Task: estimate the rVV10 result for HfZrSn2Se4Te4 in C2/m, monoclinic.
Answer: volume 29.2 Å³ per atom

Task: estimate the OFR2 result for LaPdGe2Si in I4mm, tetragonal (biaxially strained by +2% in the (100) plane) (remark: doubtful).
Answer: energy relative to the unstrained cell 6.078 meV/atom

Q: What does HSE12 give for YIr2B2C in I4/mmm, tetragonal?
A: The calculated band gap is 0.00 eV.

Task: estimate the r²SCAN result for ZrPdGeSi in Pmn21, orthorhombic (remark: without LO-TO splitting).
Answer: highest zone-center phonon frequency 308 cm⁻¹

Task: estimate the GGA-PBEsol result for intermetallic NbRhCo4 in F-43m, cubic.
Answer: bulk modulus 240 GPa

Task: estimate the HSEsol+SOC result for TaZn3 in P4/mmm.
Answer: density of states within about 0.2 eV of the Fermi level 0.201 states/eV per atom

Q: What does r²SCAN give for the cesium lead chloride Cs2PbCl6 in P-3m1, trigonal?
A: The mean electron effective mass is 0.73 electron masses.

Q: What does r²SCAN give for the cesium silver gold telluride Cs2AgAuTe2 in P-6m2, hexagonal (uniaxial strain ∥ [0001]: +1%, transverse dimensions constant)?
A: The lowest optical phonon at the zone centre (negative if imaginary) is 29.83 cm⁻¹.

Q: What does PET-MAD-S 1.6 (machine-learned potential) give for NbNS in Immm?
A: The shear modulus (Hill average) is 74.33 GPa, the Young's modulus (Hill average) is 188.8 GPa, the Poisson's ratio (Hill average) is 0.270, the longitudinal speed of sound in a polycrystal is 6.641 km/s, the transverse speed of sound in a polycrystal is 3.729 km/s and the elastic Debye temperature is 507.9 K.

Task: estimate the GGA-PBEsol result for the lithium tantalum selenide LiTaSe2 in P-6m2, hexagonal (remark: without LO-TO splitting).
Answer: highest zone-center phonon frequency 266 cm⁻¹

Task: estimate the HSE result for tetrarooseveltite (BiAsO4).
Answer: volume 12.6 Å³ per atom
Experimentally, it has a volume of 12.58 Å³/atom (diffraction).

Q: What does SCAN give for intermetallic Pt3Al in P-6m2, hexagonal?
A: The density of states within about 0.2 eV of the Fermi level is 0.446 states/eV per atom.